Calculated properties

We ran HSE06 on AgAlS₂ [Pna2₁, #33] and found that its density is 3.843 g/cm³, its mean distance to the nearest neighbour is 2.329 Å, its lattice constant a is 6.628 Å, its lattice constant b is 8.033 Å, its lattice constant c is 6.459 Å and its mean distance from S to its 2 nearest neighbours is 2.261 Å. In experiments on AgAlS2 (chalcopyrite, I-42d), the density is 3.94 g/cm³.

We ran GGA-PBEsol on Cu₂GaAl₂ [P3̄m1, #164] and found that its resistivity times mean free path, ρλ (in the basal plane) is 9.617 10⁻¹⁶ Ω m², its resistivity times mean free path, ρλ (along c) is 14.01 10⁻¹⁶ Ω m², its Poisson's ratio (Hill average) is 0.355, its longitudinal speed of sound in a polycrystal is 5.220 km/s, its transverse speed of sound in a polycrystal is 2.473 km/s and its elastic Debye temperature is 339.5 K.

When CsK2ScP2O8 [P-3m1] (-1.2% uniaxial strain along [11-20]) is calculated with PET-OMAD-S (machine-learned potential), the energy relative to the unstrained cell is 0.922 meV/atom and the uniaxial stress, positive in tension is -1.647 GPa.

We ran r²SCAN on ordered In₂Si₀.₅Ge₁.₅O₇ [P1, #1] (remark: doubtful: the cell isn't fully relaxed) and found that its volume is 12.6 Å³/atom.

We ran LDA on IF₅ [Cmc2₁, #36] and found that its volume is 14.0 Å³/atom. Experimentally, IF5 (C2/c) has a volume of 15.91 Å³/atom (diffraction).

We ran r²SCAN on rhombohedral β-CuCNS (uniaxial strain ε = +2% along [112̄0]) and found that its static dielectric constant is 5.3.

We ran mBJ on ZrSi₂C₃ [Imm2, #44] and found that its theoretical band gap is 1.13 eV.

When MgAuAgIn [F4̄3m, #216] is calculated with HSE06, the formation energy is -0.32 eV/atom.

When BaHgSn [P6̄m2, #187] is calculated with GGA-PBEsol, the volume is 33.2 Å³/atom. Measurements on BaHgSn (P63/mmc) find a volume of 33.17 Å³/atom (diffraction).

We ran r2SCAN+D3(BJ)-ATM on Li₂CdBr₄ [P4̄2m, #111] and found that its lowest optical phonon at the zone centre (negative if imaginary) is 47.00 cm⁻¹, its mean electronic relative permittivity is 3.034, its long-wavelength refractive index (mean over directions) is 1.742 and its birefringence (extraordinary less ordinary index) is 0.007.

When CaInLiS3 [C2/m] is calculated with r2SCAN+rVV10, the formation energy is -1.56 eV/atom.

We ran rVV10 on 1T-VS₂ [P3̄m1, #164] (+3.38% shear, axes [112̄0] and [0001]) and found that its density of states within about 0.2 eV of the Fermi level is 0.572 states/eV per atom, its mean Fermi velocity is 3.070 10⁵ m/s, its spin polarisation near the Fermi level is 3.64 %, its largest spin moment on one atom is 0.565 μB, its energy relative to the unstrained cell is 0.944 meV/atom and its shear stress is 0.506 GPa.

We ran r2SCAN+rVV10 on CdZn₅S₄Te₂ [Cm, #8] and found that its volume is 23.0 Å³/atom.

We ran r2SCAN+rVV10 on MgB2GeO6 [R-3] (+4.5% biaxial strain in the (11-20) plane) and found that its energy relative to the unstrained cell is 35.00 meV/atom and its mean in-plane stress, positive in tension is 13.10 GPa.

We ran optB88-vdW on SnZrSi₂O₇ [C2, #5] and found that its formation energy is -2.85 eV/atom.

When beta-ZrSi is calculated with WC (remark: doubtful), the mean Fermi velocity is 4.757 10⁵ m/s.

We ran HSE06 on Ti6Zn2C [P-62m] and found that its volume is 14.7 Å³/atom.

When TiMnAl₂ [P4/mmm, #123] is calculated with LDA (VWN), the magnetic moment is 0.58 μB/atom.

When LaMo₅ [P4/mmm, #123] is calculated with PET-OMat-S (machine-learned potential), the bulk modulus is 148 GPa.

We ran r2SCAN+rVV10 on LuH2Cl [R-3m] and found that its volume is 13.3 Å³/atom.

We ran HSE06 on SrRhGa [P4/nmm, #129] (-1.5% biaxial strain parallel to (001)) (remark: without LO-TO splitting) and found that its highest zone-center phonon is 243 cm-1.

When CaPdZnGa₂ [I4̄m2, #119] is calculated with GGA-PBEsol, the elastic constant C33 is 116.5 GPa, the elastic constant C44 is 26.84 GPa, the Drude plasma energy (mean over directions) is 6.280 eV, the Drude plasma energy (in the basal plane) is 6.231 eV, the Drude plasma energy (along c) is 6.377 eV and the resistivity times mean free path, ρλ (mean over directions) is 9.906 10⁻¹⁶ Ω m².

We ran vdW-DF-cx on Cd₂HgS₂Te [P3m1, #156] and found that its formation energy is -0.37 eV/atom.

We ran revTPSS on Ti4Pd [I4/mmm] (remark: doubtful: it includes the strain energy of another functional's geometry) and found that its formation energy is -0.23 eV/atom.

We ran r²SCAN on ordered Hf₀.₇₅Zr₀.₂₅O₂ [C2/m, #12] and found that its lowest optical phonon at the zone centre (negative if imaginary) is 84.67 cm⁻¹, its mean lattice thermal conductivity at 300 K is 17.53 W/(m K) and its mean lattice thermal conductivity at 300 K with a single isotope of each element is 17.65 W/(m K).

We ran r²SCAN on Ag₃AsS₄ [Pmn2₁, #31] and found that its lattice constant a is 7.825 Å, its lattice constant b is 6.980 Å, its lattice constant c is 6.621 Å, its density is 4.838 g/cm³ and its mean distance to the nearest neighbour is 2.320 Å. Experimentally, it has a = 7.801, b = 6.973, c = 6.567 Å (diffraction, on the paper's own axes).

When TiVGe [P-62m] is calculated with WC, the density of states within about 0.2 eV of the Fermi level is 0.963 states/eV per atom, the spin polarisation near the Fermi level is 45.92 % and the largest spin moment on one atom is 0.866 μB.

When Nb₂CrZn [P4/mmm, #123] (at the lattice parameters of Nb₂MoZn) is calculated with HSE06, the lowest optical phonon at the zone centre (negative if imaginary) is 107.2 cm⁻¹.

We ran r²SCAN on Sc₃Pd₂Ru [P4/mmm, #123] and found that its volume is 17.3 Å³/atom.

We ran GGA-PBEsol on CoMo₃ [Immm, #71] (uniaxial strain ε = +1% along [001]) and found that its volume is 14.3 Å³/atom.

We ran MS1 on alpha-SnS ((001) in-plane biaxial strain of -2.25%, no out-of-plane cell relaxation) (remark: doubtful: the cell may not be fully relaxed) and found that its theoretical band gap is 0.65 eV. As measured, unstrained SnS (Pnma) has a band gap of 1.01 eV (powder, diffuse reflectance spectroscopy).

When delafossite YCuO₂ [R3̄m, #166] (uniaxial strain ε = +2% along [112̄0]) is calculated with GGA-PBEsol, the energy relative to the unstrained cell is 2.718 meV/atom and the uniaxial stress, positive in tension is 2.881 GPa.